Simulation summary

1. Y3O4Br (No. 63): an estimate of Ce³⁺'s light (PBEsol ΔSCF and a learned potential's force constants) estimated Stokes shift of Ce³⁺ 0.20 eV, estimated width of each of Ce³⁺'s two emission bands at 300 K 185 meV